Calculated properties

Crystal, Space group, Theory, Longitudinal elastic wave velocity of the polycrystalline aggregate [km s⁻¹], v_t (polycrystal) [km s⁻¹], Θ_D (elastic) [K], experimental value
tetragonal TlCuS, "P4/nmm, tetragonal", "r2SCAN, from the elastic constants", 2.24, 1.15, 131, -
RhPtAg2Cd4, P4/mmm, "r2SCAN, from the elastic constants", 3.76, 1.65, 211, -
rhombohedral Eu4Be3Ge3F2, "R3m, rhombohedral", "r2SCAN, from the elastic constants", 4.61, 2.87, 351, -
trigonal NaThAu2Ge2, "P-3m1, trigonal", "PBE, from the elastic constants", 2.79, 1.67, 188, -
triclinic MnAlSb2O6, "P1, triclinic", "r2SCAN+rVV10, from the elastic constants", 4.13, 2.43, 278, -
kesterite-type Cu2ZnGeSe4, -, "r2SCAN, from the elastic constants", 4.43, 2.35, 277, "Cu2ZnGeSe4 (I-42m): Debye temperature 260 K (polycrystal, from elastic constants, from ultrasonic pulse-echo speeds of sound)"
orthorhombic CoPS, "Pca21, orthorhombic", "r2SCAN, from the elastic constants", 8.17, 5.19, 716, -
monoclinic CsRb2TaTe5, "P21, monoclinic", "r2SCAN+rVV10, from the elastic constants", 2.34, 1.33, 128, -
rhombohedral GeAs2Te4, "R-3m, rhombohedral", "r2SCAN+rVV10, from the elastic constants", 3.50, 2.11, 222, -
tetragonal CaZrCoSi, "P4/nmm, tetragonal", "r2SCAN, from the elastic constants", 4.85, 3.02, 343, -
triclinic NiV3S6, "P1, triclinic", "r2SCAN, from the elastic constants", 5.69, 3.39, 435, -
orthorhombic CdPoO3, "Pna21, orthorhombic", "PBEsol, from the elastic constants", 3.98, 1.95, 266, -
tetragonal RbV2HTe2, "P4/mmm, tetragonal", "r2SCAN, from the elastic constants", 3.67, 2.25, 254, -
tetragonal NaZnAs, "P4/nmm, tetragonal", "r2SCAN+rVV10, from the elastic constants", 4.22, 2.42, 292, -
orthorhombic Zn2TcO4, "Imm2, orthorhombic", "r2SCAN, from the elastic constants", 6.25, 3.07, 460, -
cubic NpNi, "Fd-3m, cubic", "r2SCAN, from the elastic constants", 4.22, 2.62, 349, -
orthorhombic Yb2ZrS4, "Cmmm, orthorhombic", "r2SCAN, from the elastic constants", 4.33, 2.68, 304, -
monoclinic Tl4Hg3O4, "P2/m, monoclinic", "r2SCAN, from the elastic constants", 1.90, 1.01, 110, -